First-principles data

AlAs3B2 in I-4m2, no. 119
functional: r2SCAN
calculated bandgap energy: 0.90 eV

Al in Fm-3m
functional: r2SCAN
remark: doubtful
Voigt–Reuss–Hill shear modulus: 40.47 GPa
Young's modulus E in the Hill approximation: 106.0 GPa
Hill-averaged Poisson ratio: 0.309
polycrystalline longitudinal elastic wave velocity vl: 7.218 km/s
polycrystalline transverse sound velocity: 3.793 km/s
ΘD (elastic): 501.9 K
measured: shear modulus = 25 GPa, Young's modulus = 70.6 GPa (fcc, 293 K), Poisson's ratio = 0.33 (fcc), longitudinal speed of sound = 6.35 km/s (commercial purity 1100-O), transverse speed of sound = 3.04 km/s (polycrystal, 295 K), Debye temperature = 428 K (referred to 0 K)

ZrNbMo2 in Fm-3m
functional: PBEsol
resistivity ρ at 300 K: 10.7 μΩ·cm

Al2IrTi in I-4m2, no. 119
functional: LDA
average DOS within approximately ±0.2 eV of the Fermi level: 0.467 states/eV per atom
average Fermi velocity: 4.340 10⁵ m/s

CuAu-ordered GaP0.5As0.5
functional: PBEsol
ΘD (elastic): 377.1 K

fluorite-type NiSi2, uniaxial strain ∥ [001]: -1.5%
functional: PBEsol
average DOS within approximately ±0.2 eV of the Fermi level: 0.294 states/eV per atom
average Fermi velocity: 6.545 10⁵ m/s
Drude plasma energy ħω_p averaged over directions: 5.499 eV
free-carrier plasma energy in the ab plane: 5.571 eV
ωp ∥ c: 5.354 eV
mean ρ0 × λ over crystal directions: 13.01 10⁻¹⁶ Ω m²
measured: unstrained NiSi2 (Fm-3m): plasma energy = 4.6 eV (Drude fit to optical constants); unstrained NiSi2 (Fm-3m): plasma energy = 4.6 eV

LaRbS2 in R-3m, no. 166
functional: PET-OMAD-S (machine-learned potential)
mean phonon thermal conductivity κph at a temperature of 300 K: 2.070 W m⁻¹ K⁻¹
phonon thermal conductivity κph in the plane normal to c at 300 K: 2.157 W m⁻¹ K⁻¹
c-axis phonon thermal conductivity κph at T = 300 K: 1.896 W m⁻¹ K⁻¹
orientation-averaged phonon thermal conductivity at 300 K for isotopically pure material: 2.075 W m⁻¹ K⁻¹

rock-salt SSr, uniaxial strain ∥ [111]: +1.2%
functional: PBE
calculated smallest direct gap: 2.885 eV
measured: unstrained SSr (NaCl type, Fm-3m): smallest direct gap = 4.83 eV (single crystal, 2 K, direct gap at X point)

scheelite-type O4SiZr
functional: PBEsol
lattice constant a: 4.739 Å
unit-cell parameter c: 10.46 Å
crystallographic density Dx: 5.181 g/cm^3
average nearest-neighbor distance: 1.740 Å
measured: a = 4.73, c = 10.48 Å (scheelite type), density = 5.19 g/cm³ (scheelite type)

Ga2Zn3 in R-3m, no. 166, using the Li3Ga2 cell parameters
functional: PBEsol
average nearest-neighbor distance: 2.640 Å
average nearest-neighbor distance at the 14-coordinate Zn site: 2.843 Å

periclase (MgO), at p = 3 GPa
functional: PBEsol
calculated smallest direct gap: 4.812 eV
measured: MgO (magnesia, Fm-3m) at ambient pressure: band gap = 7.8 eV

CaZn2P2 in P-3m1
functional: PBEsol
crystallographic density Dx: 4.171 g/cm^3
average nearest-neighbor distance: 2.506 Å
lattice constant a: 3.987 Å
unit-cell parameter c: 6.732 Å
average nearest-neighbor distance at the 4-coordinate P site: 2.432 Å
measured: a = 4.038, c = 6.836 Å (CaAl2Si2 type, X-ray diffraction)

body-centered cubic Ta, +0.5% biaxial strain parallel to (001)
functional: r2SCAN
average DOS within approximately ±0.2 eV of the Fermi level: 1.258 states/eV per atom
average Fermi velocity: 6.148 10⁵ m/s
Drude plasma energy ħω_p averaged over directions: 8.816 eV
free-carrier plasma energy in the ab plane: 8.768 eV
ωp ∥ c: 8.910 eV
mean ρ0 × λ over crystal directions: 4.351 10⁻¹⁶ Ω m²
measured: unstrained Ta (Im-3m): plasma energy = 6.2 eV, plasma energy = 7.2 eV (295 K, Drude fit)

fcc Pt
functional: PBE
elastic stiffness c44: 59.54 GPa
Hill-averaged Poisson ratio: 0.402
polycrystalline longitudinal elastic wave velocity vl: 3.931 km/s
polycrystalline transverse sound velocity: 1.589 km/s
ΘD (elastic): 214.3 K
measured: C44 = 77 GPa (fcc), Poisson's ratio = 0.397, longitudinal speed of sound = 3.96 km/s (polycrystal, 293 K), transverse speed of sound = 1730 m/s (293 K), Debye temperature = 240 K (fcc)

bcc V, +1.5% strain along the [001] axis, no transverse cell relaxation
functional: MEAM (force field)
ΔE vs. the undeformed cell: 2.208 meV atom⁻¹
uniaxial stress (+ tensile, − compressive): 3.340 GPa

TaGaN2 in P3m1
functional: PBEsol
mean ρ0 × λ over crystal directions: 13.05 10⁻¹⁶ Ω m²
ρλ figure of merit for basal-plane transport: 14.62 10⁻¹⁶ Ω m²
product of resistivity and electron mean free path along the c direction: 10.75 10⁻¹⁶ Ω m²
Hill-averaged Poisson ratio: 0.344
polycrystalline longitudinal elastic wave velocity vl: 5.545 km/s
polycrystalline transverse sound velocity: 2.701 km/s

AlCu in P6_3/mmc, no. 194
functional: PBE
volume per atom: 13.7 Å3/atom
measured: AlCu (C2/m): volume = 14.03 Å³/atom (diffraction)

C2TaZr in P4/nmm, no. 129
functional: PBEsol
e-ph resistivity at 300 K (I ∥ ab): 20.58 μΩ·cm
phonon-induced electrical resistivity in the c direction at 300 K: 27.70 μΩ·cm
electron-phonon interaction constant lambda: 0.519
mean free path of electrons at 300 K: 6.522 nm

B2 YRh in Pm-3m
functional: PET-OMAD-S (machine-learned potential)
bulk modulus K: 110 GPa

α′-Ag3In
functional: PBEsol
average DOS within approximately ±0.2 eV of the Fermi level: 0.290 states/eV per atom
average Fermi velocity: 12.45 10⁵ m/s
Drude plasma energy ħω_p averaged over directions: 8.427 eV
mean ρ0 × λ over crystal directions: 9.086 10⁻¹⁶ Ω m²

zinc-blende BN, at p = 2 GPa
functional: r2SCAN
calculated smallest direct gap: 9.558 eV
measured: BN (hexagonal layered, P63/mmc): smallest direct gap = 6.36 eV (film, 300 K, photocurrent excitation spectroscopy)

1T-S2Sn, +2% biaxial strain parallel to (0001)
functional: PBE+D3(BJ)
conduction-band effective mass: 0.39 m_e

CaNi2P2 in I4/mmm
functional: PBE
calculated bandgap energy: 0.00 eV

MgO2Sn in R3m, no. 160
functional: r2SCAN
volume per atom: 15.4 Å3/atom